Calculated properties

crystal  symmetry  case  functional  remark  ΔHf [eV/atom]  expt.
Mg4HfSiO8  F-43m  -  MACE-MPA-0+D3(BJ) (machine-learned potential)  -  -3.1  -
cubic Ti2MnSn  Fm-3m, cubic  -  GGA-PBEsol  doubtful  -0.1  -
monoclinic NiTa2P3F3  Cm, monoclinic  -  DFT-LDA  doubtful: it includes the strain energy of another functional's geometry  -1.3  -
tetragonal ScCu4Al8  I4/mmm, tetragonal  -  rSCAN  doubtful: it includes the strain energy of another functional's geometry  -0.3  -
HfZrO4  Pc  -  GGA-PBE  -  -3.5  -
tetragonal WSe2  P4_2/mnm, tetragonal  -  DFT-LDA  -  0.0  WSe2 (P63/mmc): formation enthalpy -185.3 kJ/mol (298 K)
tetragonal ordered PbS0.25Se0.75  P4/mmm, tetragonal  -  SevenNet-l3i5 (machine-learned potential)  -  -0.6  -
rhombohedral ScGa2AlO6  R-3, rhombohedral  R-3 order with 100% unlike pairs  SevenNet-0 (machine-learned potential)  -  -2.5  -
monoclinic Au2PbS3  Cc, monoclinic  -  PET-OMat-S (machine-learned potential)  -  -0.1  -
ScAlO3  R32  -  SevenNet-l3i5+D3(BJ) (machine-learned potential)  -  -3.3  -
rhombohedral MgFeO3  R-3, rhombohedral  -  r2SCAN meta-GGA  doubtful: it includes the strain energy of another functional's geometry  -2.0  -
trigonal La3Fe5HfO14  P321, trigonal  -  PBE+U  -  -2.7  -
orthorhombic MnFe2Co  Imm2, orthorhombic  -  PET-OMat-S (machine-learned potential)  -  0.0  -
orthorhombic ordered Zr0.25Ti0.75O2  C222, orthorhombic  -  GGA-PBE  doubtful: it includes the strain energy of another functional's geometry  -3.1  -
orthorhombic GaAl2BN4  Aem2, orthorhombic  -  MS2  doubtful: it includes the strain energy of another functional's geometry  -1.0  -
monoclinic ordered ScSbS1.5Te1.5  C2/m, monoclinic  -  PBE+D3(BJ)  -  -0.9  -